In the lab, Ti2AlC0.5N0.5 (alloy, 211 MAX phase, P63/mmc) shows a density of 4.2 g/cm³. Within DFT-r2SCAN, Ti4Al2CN in P-31m is found to have a length of lattice vector a of 5.238 angstrom, a unit-cell parameter c of 13.60 angstrom, a volumetric mass density of 4.184 g cm⁻³, an average nearest-neighbour interatomic distance of 2.274 angstrom, a smallest first-neighbour distance of aluminum of 2.833 angstrom and a first-shell Al bond distance (max.) of 3.025 angstrom.
In experiments on SnS2 (P-3m1), a = 3.649 Å (powder X-ray diffraction) and the density is 4.5 g/cm³ (288 to 298 K). 1T-stannic sulfide was studied in HSE06+D3, where its length of lattice vector a equals 3.648 angstrom, its unit-cell parameter c equals 6.080 angstrom, its volumetric mass density equals 4.332 g cm⁻³, its average nearest-neighbour interatomic distance equals 2.557 angstrom, its smallest first-neighbour distance of tin equals 2.557 angstrom and its first-shell Sn bond distance (max.) equals 2.557 angstrom.
Within DFT-HSE06, Ba4TiRuO8 in Cmmm (-1% uniaxial strain along [010]) is found to have a length of lattice vector a of 5.708 angstrom, a lattice constant b of 13.05 angstrom, a unit-cell parameter c of 5.705 angstrom, a volumetric mass density of 6.457 g cm⁻³, an average nearest-neighbour interatomic distance of 2.180 angstrom and a smallest first-neighbour distance of barium of 2.704 angstrom.
LiCa2AgCl6 in R3 (at 2 GPa) was studied in DFT-HSE06, where its length of lattice vector a equals 6.689 angstrom, its unit-cell parameter c equals 18.27 angstrom, its volumetric mass density equals 2.870 g cm⁻³, its average nearest-neighbour interatomic distance equals 2.583 angstrom, its smallest first-neighbour distance of silver equals 2.630 angstrom and its first-shell Ag bond distance (max.) equals 2.897 angstrom.